Computed values

We ran LDA on CoFe$_2$Ni$_2$Pd$_3$ [Pmmm, No. 47] (ε$_{biax}$ = +3% in the (100) plane, all other strains zero) and found that its theoretical bandgap energy is 0.00 eV. When stishovite (silicon dioxide) [P4$_2$/mnm, No. 136] is calculated with LDA, the unit-cell edge length a is 4.163 Å, the lattice parameter c is 2.673 Å, the ρ$_{calc}$ is 4.308 g cm⁻³ and the average nearest-neighbor distance is 1.760 Å. In experiments on it, a = 4.179, c = 2.665 Å (powder) and the density is 4.2874 g/cm³ (stishovite, tetragonal, X-ray). We ran PET-MAD-S 1.6 (machine-learned potential) on C$_6$Ta$_4$TiW [C2/m, No. 12] (ε$_{biax}$ = -2.4% in the (100) plane) and found that its strain energy per atom is 16.84 meV/atom and its mean biaxial stress (tension positive) is -10.88 GPa. We ran MACE-MPA-0 (machine-learned potential) on Ga$_3$In$_2$P$_9$Sc$_3$Y [P31m, No. 157] and found that its elastic tensor component C$_{44}$ is 32.08 GPa. We ran GGA-PBE on Al$_3$FeLa$_4$O$_{12}$ [Im-3m, No. 229] (ε$_{biax}$ = -1.2% in the (001) plane) and found that its ρ$_{calc}$ is 6.691 g cm⁻³, its average nearest-neighbor distance is 2.043 Å, its minimum first-shell distance around Al is 1.874 Å, its distance from Al to its farthest first-shell neighbor is 1.932 Å and its (001) out-of-plane strain is 1.315 %. We ran HSE on GeSi2O6 [C222] and found that its theoretical bandgap energy is 6.55 eV. When B$_5$GaN$_3$Sb$_3$ [C2, No. 5] (under 1.5 GPa pressure) is calculated with PBE+D3(BJ), the theoretical lowest direct bandgap is 0.589 eV. We ran GGA-PBEsol on AsILuRb [R3m, No. 160] and found that its unit-cell edge length a is 4.263 Å, its lattice parameter c is 25.06 Å, its ρ$_{calc}$ is 5.838 g cm⁻³, its average nearest-neighbor distance is 3.017 Å, its minimum first-shell distance around Lu is 2.727 Å and its distance from Lu to its farthest first-shell neighbor is 2.727 Å. When HfN$_6$Zr$_5$ [P-6m2, No. 187] is calculated with GGA-PBE, the formation energy is -1.72 eV atom⁻¹. When Sc2In2GaN5 [R3m] (+3% uniaxial strain along [0001]) is calculated with r²SCAN, the directional harmonic mean hole mass ⟨1/m$_h$*⟩⁻¹ is 0.475 m_e. We ran SevenNet-l3i5 (machine-learned potential) on K3CrF7 [P4/mbm] (+3% uniaxial strain along [100]) and found that its V/N is 17.2 Å3/atom. When 2H-chromium diselenide (ε$_{biax}$ = +2% in the (0001) plane, all other strains zero) is calculated with LDA, the strain energy per atom is 10.03 meV/atom and the mean biaxial stress (tension positive) is 4.332 GPa. When a free-standing 2D crystal of HfSSe$_3$Sn is calculated with r²SCAN, the CBM depth below vacuum is 6.15 eV. We ran GFN1-xTB (tight binding) on ordered PbSe$_{0.25}$S$_{0.25}$Te$_{0.5}$ [P4/mmm, No. 123] (sheared by +3% between the [001] and [110] axes) and found that its strain energy per atom is 1.168 meV/atom and its τ$_{shear}$ is 0.451 GPa. When MnP-type iron(III) phosphide is calculated with LDA (remark: not the ground state), the magnetic moment per atom is 0.18 Bohr magnetons per atom. We ran HSE on ordered SnZr$_{0.5}$Ti$_{0.5}$O$_3$ [P4mm, No. 99] (under 4 GPa pressure) (remark: doubtful: the step to a band edge, which was taken from another method's bands, may not hold here) and found that its theoretical bandgap energy is 2.76 eV.